Computed values

monoclinic AlC$_{2}$SiTa$_{4}$ in Pm, no. 6, under 20 GPa / DFT (r2SCAN) / electronic DOS in a window of about ±0.2 eV centered on the Fermi energy: 0.314 states/eV per atom
α-quartz GeO2 in P3221, at 4.5 GPa / GW (G0W0 from PBE) / computed E$_{g}$ (direct): 5.994 eV; vs measured: GeO2 (hexagonal, quartz type, P3121) at ambient pressure: band gap = 6.6 eV
HfZr2TiO8 in C222, -1% uniaxial strain along [100] / DFT (r2SCAN) / atomic volume: 13.5 Å3/atom
Cu / DFT (PBE) / bulk modulus K: 139 GPa; vs measured: bulk modulus = 140 GPa (293 K, soft)
tetragonal Ge$_{3}$Pb in P-4m2, no. 115, in the unit cell of SnGe$_{3}$ / DFT (PBEsol) / G$_{H}$: 26.93 GPa / Young's modulus (Voigt–Reuss–Hill average): 70.93 GPa / c$_{11}$: 102.3 GPa / c$_{12}$: 40.35 GPa / c$_{13}$: 51.43 GPa / c$_{33}$: 90.06 GPa
orthorhombic CuF$_{4}$Mg in Cmmm, no. 65 / DFT (PBEsol) / atomic volume: 11.1 Å3/atom
WReSe2Te2 in #156 / rVV10 / formation energy per atom: -0.01 eV/atom
cubic Ir in Im-3m, no. 229 / SevenNet-l3i5 (machine-learned potential) / ΔE vs. FCC: 168.1 meV atom⁻¹
face-centered cubic Ru / DFT (PBE) / bulk modulus K: 304 GPa; vs measured: Ru (P63/mmc): bulk modulus = 320.8 GPa (298 K, isothermal)
rhombohedral ordered Sn$_{0.5}$Si$_{0.5}$AlO$_{3}$ in R3, no. 146, in the unit cell of SnAl$_{2}$GeO$_{6}$ / DFT (PBEsol) / mean nearest-neighbor separation: 1.897 Å / mean distance d$_{avg}$ of the 6 nearest atoms from the Si site: 1.842 Å
trigonal NbReS$_{2}$Se$_{2}$ in P3m1, no. 156 / optB88-vdW / computed band gap E$_{g}$: 0.00 eV
orthorhombic O$_{4}$VW in Pmma, no. 51, FM ordering / RPBE / electronic DOS in a window of about ±0.4 eV centered on the Fermi energy: 0.488 states/eV per atom / spin polarization around the Fermi energy: 31.48 % / highest spin moment of any atom: 1.380 μB
rhombohedral AsGaSe$_{2}$Te in R3m, no. 160 / PBE+D3 / Fermi-level density of states: 0.073 states/eV per atom
TaNbC2 in P-6m2 / DFT (r2SCAN) / formation energy per atom: -0.59 eV/atom
cubic CMg$_{2}$ in Fm-3m, no. 225 / PET-OMat-S (machine-learned potential) / atomic volume: 13.6 Å3/atom
tetragonal F$_{4}$InK in I4/mcm, no. 140 / SevenNet-0 (machine-learned potential) (remark: doubtful) / G$_{H}$: 23.53 GPa / Young's modulus (Voigt–Reuss–Hill average): 63.60 GPa / c$_{11}$: 142.2 GPa / c$_{12}$: 51.63 GPa / c$_{13}$: 33.88 GPa / c$_{33}$: 122.9 GPa
ordered In$_{0.75}$Ga$_{0.25}$Se$_{0.75}$S$_{0.25}$, freestanding sheet, in-plane ε$_{xx}$ = ε$_{yy}$ = -0.75% / DFT-LDA (remark: doubtful) / E$_{vac}$ − E$_{CBM}$: 4.77 eV
Sb2SSe2 in P3m1, at 3 GPa / hybrid DFT (HSE06) / computed E$_{g}$ (direct): 0.407 eV; vs measured: Sb2SSe2 (alloy, Pnma): band gap = 1.25 eV (nanostructure, optical absorption)
tetragonal Ba$_{2}$FeO$_{6}$Ta in P4/mmm, no. 123, spin polarisation off / DFT (PBEsol) (remark: doubtful: it includes the strain energy of another functional's geometry) / energy relative to the ferromagnetically initialized state: 1124 meV per Fe atom
monoclinic O$_{8}$Ru$_{3}$Ti in P2/m, no. 10, -3% (001) biaxial strain / r2SCAN+D3(BJ) / electronic DOS in a window of about ±0.4 eV centered on the Fermi energy: 0.607 states/eV per atom
orthorhombic Co$_{2}$Mn$_{3}$NiPb$_{6}$ in Cmmm, no. 65 / DFT (PBEsol) / spin polarization around the Fermi energy: -6.64 % / highest spin moment of any atom: 2.381 μB
rhombohedral Sb$_{3}$ScSe$_{3}$Te$_{3}$ in R3m, no. 160 / optB88-vdW (remark: doubtful: it includes the strain energy of another functional's geometry) / formation energy per atom: -0.52 eV/atom
AgBiCl$_{4}$, freestanding sheet, uniaxially strained by +2% along a shortest lattice vector / DFT (PBEsol) / E$_{vac}$ − E$_{CBM}$: 4.73 eV
TaWS2Se2, sheet / DFT (PBE) / electronic DOS in a window of about ±0.2 eV centered on the Fermi energy: 0.474 states/eV per atom